First-principles data

Compound & Symmetry & Case & Functional & Remark & Result & observed \\
\hline
TiCrIr6 & P4/mmm & - & SevenNet-l3i5 (machine-learned potential) & - & ΔE$_f$ -0.5 eV per atom & - \\
Heusler TiCo$_2$Al & Fm-3m & +2% uniaxial strain along [001] & EAM (force field) & - & volume per atom 14 Å3/atom & - \\
NpPt & Cmcm & - & HSE06 & - & calculated VBM–CBM gap 0.0 eV & - \\
ordered SnZrSe$_{3.5}$Te$_{0.5}$ & Pm & - & r2SCAN+D3(BJ) & - & ΔE$_f$ -0.9 eV per atom & - \\
Bi$_2$Al$_3$P$_3$S$_3$ & Pmm2 & - & AM05 & doubtful: it includes the strain energy of another functional's geometry & ΔE$_f$ -0.3 eV per atom & - \\
ordered ZnS$_{0.5}$Se$_{0.25}$Te$_{0.25}$ & Pm & - & GW (G0W0@r2SCAN) & - & calculated VBM–CBM gap 1.9 eV & - \\
Ca$_2$Ir$_4$ZnGa$_3$ & P-4m2 & - & PET-OMAD-S (machine-learned potential) & - & ΔE$_f$ -0.5 eV per atom & - \\
CoPt$_3$Ni$_4$ & C2/m & - & SevenNet-l3i5 (machine-learned potential) & - & volume per atom 13 Å3/atom & - \\
BaMgO$_2$ & P4/nmm & - & HSE06 & - & calculated VBM–CBM gap 4.2 eV & - \\
Sr$_2$MnNbO$_6$ & Fm-3m & started as I4/mmm & LAK & - & magnetic moment per atom 0.4 Bohr magnetons per atom & - \\
beta-As2Te3 & R-3m & +2.4% uniaxial strain along [0001] & rev-vdW-DF2 & - & volume per atom 28 Å3/atom & unstrained As2Te3 (C2/m): volume 28.45 Å³/atom (diffraction) \\
URhSn & P-62m & - & LDA+SOC & - & N(E) within ~0.2 eV of E$_F$ 1.911 states/eV per atom; largest atomic spin magnetic moment 1.613 μ_B; maximum absolute m$_{orb}$ over all atomic sites 2.447 μ_B & ordered moment 2.1 μB (for U, neutron scattering) \\